First-principles data

Al$_{3}$B$_{20}$Hf$_{7}$ (space group #191) by DFT-PBEsol => incompressibility 231 GPa
KNiS$_{4}$V (space group #136) by r2SCAN+U+rVV10 => incompressibility 23 GPa
LaMgPd (space group P-62m) by DFT-r2SCAN => incompressibility 63 GPa
GaInTa$_{4}$Te$_{4}$ (space group #12) by DFT-r2SCAN => incompressibility 30 GPa
ZrTi35N42 (space group P1) by DFT-r2SCAN => incompressibility 239 GPa
TmCuO2 (space group P2/c) by DFT-r2SCAN => incompressibility 141 GPa
MgN$_{2}$W (space group #187) by DFT-r2SCAN => incompressibility 277 GPa
YAlO$_{3}$ (yttrium orthoaluminate) (space group #206) by DFT-r2SCAN => incompressibility 170 GPa [experiment: YAlO3 (Pnma): bulk modulus 192 GPa (isothermal equation of state from diffraction to 8.8 GPa)]
Tl3InZr2O10 (space group P21/m) by DFT-r2SCAN => incompressibility 146 GPa
CaCdSe$_{2}$ (space group #166) by r2SCAN+rVV10 => incompressibility 63 GPa
IrMgNbZn (space group #216) by DFT-r2SCAN => incompressibility 172 GPa
NaTe$_{6}$Tl$_{8}$Y (space group #87) by r2SCAN+rVV10 => incompressibility 31 GPa
Bi$_{2}$GeO$_{8}$Te (space group #5) by DFT-r2SCAN => incompressibility 132 GPa
Ca$_{4}$Mg$_{2}$S$_{3}$Sb$_{2}$ (space group #164) by r2SCAN+rVV10 => incompressibility 52 GPa
As$_{4}$BaRh$_{4}$Sr (space group #65) by DFT-r2SCAN => incompressibility 82 GPa
LaPRu$_{2}$Zn (space group #129) by DFT-r2SCAN => incompressibility 151 GPa
Zn$_{2}$As$_{2}$O$_{7}$ (zinc pyroarsenate) (space group #14) by DFT-r2SCAN => incompressibility 104 GPa
Mg2Fe3RhO8 (space group R-3m) by r2SCAN+U => incompressibility 178 GPa
TlSc3S5 (space group P21/m) by DFT-r2SCAN => incompressibility 44 GPa
Mn$_{4}$N$_{3}$ (space group #139) by DFT-r2SCAN => incompressibility 140 GPa
Ba2In2Si3O10S (space group Pca21) by DFT-r2SCAN => incompressibility 90 GPa
PdTe$_{3}$ (space group #186) by r2SCAN+rVV10 => incompressibility 41 GPa
Cr$_{3}$Ir$_{2}$KS$_{8}$ (space group #12) by DFT-r2SCAN => incompressibility 74 GPa
Li$_{3}$S$_{8}$SbZn$_{4}$ (space group #81) by DFT-r2SCAN => incompressibility 49 GPa